Computed values

Calculations on InAuPd₄ (space group C2/m) with r2SCAN+SOC yield an enthalpy of formation of -0.36 eV per atom. Calculations on AlAgS₂ (space group Pna2₁) (at a pressure of 2 GPa) with PBEsol (remark: without LO-TO splitting) yield an ω_max(Γ) of 465 cm-1. With HSE06, we obtain for TlHBr (space group Immm) a calculated smallest direct gap of 3.398 eV. Calculations on VInO₄-V ((001)-plane biaxial strain: -3%) with BEEF-vdW yield an atomic volume of 11.1 Å^3/atom. Experiment gives unstrained VInO4 (Cmcm) a volume of 13.53 Å³/atom (diffraction). Calculations on rock-salt GaN with vdW-DF3-opt1 yield an enthalpy of formation of -0.18 eV per atom. As measured, GaN (P63mc) has a formation enthalpy of -160 kJ/mol, or -0.81 eV/atom (298 K, thermochemical tables). Calculations on Zn3Cd2In2S8 (space group F222) (-3.6% biaxial strain in the (001) plane) with r2SCAN yield an atomic volume of 22.4 Å^3/atom. Calculations on InRh₃ (space group P6₃/mmc) with LDA yield an enthalpy of formation of -0.14 eV per atom. With vdW-DF-cx, we obtain for SnNi₂Cu (space group P4/mmm) a density of states N(E) averaged over approximately EF ± 0.4 eV of 0.512 states/eV per atom. Calculations on HfCuZn6 (space group P4/mmm) with LDA yield a density of states N(E) averaged over approximately EF ± 0.2 eV of 0.281 states/eV per atom. Calculations on CdAuNiSr (space group R3m) ((112̄0)-plane biaxial strain: +4.5%) with SevenNet-l3i5 (machine-learned potential) yield an atomic volume of 25.2 Å^3/atom. Calculations on CuTaZrHf (space group I4/mmm) with PBEsol yield an atomic volume of 18.2 Å^3/atom. With r2SCAN, we obtain for chalcopyrite AgGaSe2 (space group I-42d) an enthalpy of formation of -0.54 eV per atom. In the lab, it shows a formation enthalpy of -239.4 kJ/mol (298 K, EMF). Calculations on ordered In₀.₂Ga₀.₈As₀.₄Sb₀.₆ (space group R3m) with r2SCAN+SOC yield a density of states N(E) averaged over approximately EF ± 0.2 eV of 0.016 states/eV per atom. With r2SCAN+D3(BJ)-ATM, we obtain for Zn₂SnCdTe₄ (space group I4̄) (under uniaxial strain of +1.5% in the [001] direction) an atomic volume of 33.7 Å^3/atom. Calculations on ZnMn₃C (space group Pm3̄m) ((110)-plane biaxial strain: +2.4%) with MS-B86bl (remark: doubtful) yield an elastic strain energy of 9.759 meV/atom. With Tersoff (force field), we obtain for α-BeO ((101̄0)-plane biaxial strain: -1%) an atomic volume of 7.3 Å^3/atom. Measurements on unstrained BeO (P63mc) find a volume of 6.90 Å³/atom (diffraction). With PBEsol, we obtain for AgCo₃Ca₂ (space group R3̄m) a C13 of 55.26 GPa, a C33 of 141.7 GPa, a C44 of 41.12 GPa, a max. atomic spin moment ms of 1.376 μB, a Poisson's ratio (Hill) of 0.301 and a longitudinal sound velocity vl (polycrystalline) of 4.898 km s⁻¹. Calculations on In₅PBi₂Sb₂ (space group C2/m) with PBEsol yield a bulk elastic modulus of 48 GPa. With PBEsol, we obtain for La₃Ca₃As₂PS₃ (space group Cm) (remark: doubtful) a one-third of the trace of the high-frequency dielectric tensor of 9.975 and a long-wavelength index of refraction (isotropic average) of 3.158. With PBEsol, we obtain for TiZn (space group P6̄m2) a density of states N(E) averaged over approximately EF ± 0.2 eV of 0.854 states/eV per atom, a directionally averaged bare plasma frequency of 3.774 eV, an ab-plane unscreened plasma frequency of 4.387 eV, a bare c-axis plasma frequency ωp,c of 2.058 eV, an orientationally averaged ρλ figure of merit of 12.17 10⁻¹⁶ Ω m² and a resistivity–mean free path product in the basal plane of 9.391 10⁻¹⁶ Ω m². Calculations on Cs₂Mg₂PBi (space group P4mm) with PBEsol (remark: doubtful) yield a one-third of the trace of the high-frequency dielectric tensor of 8.531, an average lattice thermal conductivity at 300 K of 1.574 W/(m·K), a phonon thermal conductivity κph in the plane normal to c at 300 K of 2.093 W/(m·K), a c-axis component of the lattice thermal conductivity tensor at 300 K of 0.535 W/(m·K), an orientation-averaged phonon thermal conductivity at 300 K for isotopically pure material of 1.582 W/(m·K) and a long-wavelength index of refraction (isotropic average) of 2.921. With r2SCAN, we obtain for cubic perovskite WSrO₃ a calculated electronic band gap of 0.00 eV. Calculations on Co₃Si (space group P6₃/mmc) with TM yield an atomic volume of 10.1 Å^3/atom. With PBEsol, we obtain for V6Mo (space group R-3) (+3% biaxial strain in the (0001) plane) an atomic volume of 13.5 Å^3/atom. With PBEsol, we obtain for InCu₆Mg (space group P6̄m2) an enthalpy of formation of -0.03 eV per atom. With PBEsol, we obtain for MoTiN₂ (space group Amm2) an enthalpy of formation of -1.25 eV per atom. Calculations on Al₃MgBa (space group I4̄m2) (under uniaxial strain of -1% in the [100] direction) with PBEsol+D3(BJ) yield an atomic volume of 23.4 Å^3/atom. Calculations on Ga₃CdSc₂ (space group P3m1) with r2SCAN yield a theoretical density of 6.085 g/cc, an average nearest-neighbor distance ⟨dNN⟩ of 2.698 Å, a cell parameter a of 4.416 Å, a c of 6.650 Å and an average distance from the Cd site to its 10 nearest neighbors of 2.908 Å. With r2SCAN, we obtain for ordered CdS₀.₂Se₀.₆Te₀.₂ (space group R3m) an atomic volume of 29.3 Å^3/atom. Calculations on CuHf₄GeN₂ (space group P6̄m2) with r2SCAN yield an enthalpy of formation of -1.06 eV per atom. With r2SCAN, we obtain for Ti5Cu3 (space group P4/mmm) a density of states N(E) averaged over approximately EF ± 0.2 eV of 0.785 states/eV per atom. Calculations on ZnGeO₃ (space group P1̄) (in the unit cell of ZnTiO₃) with r2SCAN yield a lowest optical phonon frequency at Γ (imaginary shown as negative) of 86.76 cm-1, a one-third of the trace of the high-frequency dielectric tensor of 3.227 and a long-wavelength index of refraction (isotropic average) of 1.796.